tetragonal CsPb2Br5 was studied in vdW-DF2, where its computed band gap equals 2.87 eV. In experiments on it, the optical gap is 3.26 eV (tetragonal, powder, UV-visible absorption spectroscopy).
dodecacalcium hepta-aluminate (#82) was studied in RPBE (remark: the highest polar mode's), where its TO phonon at Γ equals 870 cm⁻¹.
Y3Fe5O12 (Ia-3d) (on the r2SCAN+U structure) was studied in r²SCAN0, where its computed band gap equals 4.57 eV. In experiments on it, the band gap is 3.0 eV.
HfAg (P4/nmm) was studied in optB86b-vdW, where its volume equals 19.1 Å³ per atom.
BiCu3O2(SeO3)2Cl francisite was studied in r²SCANh, where its magnetic moment equals 0.20 μB per atom.
Within revTPSS, cubic perovskite barium zirconium oxide (remark: without LO-TO splitting) is found to have a highest zone-center phonon of 503 cm⁻¹. Experimentally, BaZrO3 (Pm-3m) has a highest zone-centre phonon of 520 cm⁻¹ (cubic perovskite, ceramic, IR spectroscopy).
lanthanum iron oxide perovskite (#62) was studied in DFT-PBEsol, where its volume equals 11.1 Å³ per atom. Measurements on LaFeO3 (Pnma) find a volume of 12.11 Å³/atom (diffraction).
Within DFT-r2SCAN, ReCl3 (R-3m) is found to have a lattice constant a of 10.265 Å and a lattice constant c of 21.794 Å. As measured, ReCl3 (R-3m) has a = 10.27, c = 20.37 Å.
geversite (platinum diantimonide) was studied in r²SCAN+D3, where its longitudinal speed of sound equals 4.54 km/s, its transverse speed of sound equals 2.61 km/s and its Debye temperature equals 304 K. As measured, it has a Debye temperature of 325 K (single crystal, 300 K, calorimetric, approximate, heat capacity).
α-GeSe (Pnma) was studied in r²SCANh, where its computed least direct gap equals 1.53 eV. As measured, it has a smallest direct gap of 1.15 eV (single crystal, room-temperature absorption).
Within r²SCAN+rVV10, delafossite palladium cobalt oxide (#166) is found to have an isotropic shear modulus of 97.0 GPa, an isotropic Young's modulus of 256 GPa, an isotropic Poisson's ratio of 0.320, an elastic constant C11 of 360 GPa, an elastic constant C12 of 137 GPa and an elastic constant C13 of 146 GPa.
Within PBE+D3, rock-salt muriate of potash (#225) is found to have a longitudinal speed of sound of 4.01 km/s, a transverse speed of sound of 2.24 km/s and a Debye temperature of 228 K. When it is measured, the longitudinal speed of sound is 3.92 km/s (300 K, isotropic average from single-crystal constants), the transverse speed of sound is 2.19 km/s (isotropic average) and the Debye temperature is 233 K.
Within vdW-DF3-opt2, rutile-type chromium(IV) oxide is found to have a spin moment of Cr of 1.73 μB.
columbite-type nickel(II) niobate was studied in DFT-PBEsol, where its formation energy equals -2.28 eV per atom.
Ba2GdInTe5 (#36) (structure relaxed with r2SCAN+rVV10) was studied in LAK, where its computed least direct gap equals 1.27 eV.
Within BLYP, cubic cesium sodium iron chloride is found to have a spin moment of Fe of 3.85 μB. As measured, it has an ordered moment of 3.4 μB (for Fe, 1.5 K, neutron powder diffraction).
Tl3TaS4 (#217) was studied in BEEF-vdW, where its formation energy equals -0.76 eV per atom.
Within r²SCAN+rVV10, Cs2CuCl4 (Pnma) is found to have a bulk modulus of 17 GPa. Experiment gives it a bulk modulus of 15 GPa.
delafossite LaCuO2 (#166) was studied in RPBE, where its highest phonon at Γ with LO-TO splitting equals 642 cm⁻¹.
Within diffusion Monte Carlo, zinc-blende gallium(III) antimonide (#216) (structure relaxed with r2SCAN+rVV10) is found to have a cohesive energy of 2.94 eV per atom. In the lab, it shows a cohesive energy of 134 kcal/mol, or 2.91 eV per atom.
Within DFT-r2SCAN, Mo2C (Pbcn) is found to have a formation energy of -0.13 eV per atom. When it is measured, the formation enthalpy is -52.3 kJ/mol (orthorhombic, 298 K).
Within DFT-HSE06, Ag2VI3O11 (#61) is found to have a computed least direct gap of 2.73 eV.
Within r²SCAN0, Ba2YGaTe5 (Cmc21) is found to have a lattice constant a of 4.472 Å, a lattice constant b of 20.387 Å and a lattice constant c of 14.254 Å. When it is measured, a = 4.441, b = 20.035, c = 14.053 Å (153 K, diffraction, on the paper's own axes).
hexagonal cadmium(II) selenide was studied in r²SCAN-L (remark: without LO-TO splitting), where its highest zone-center phonon equals 180 cm⁻¹.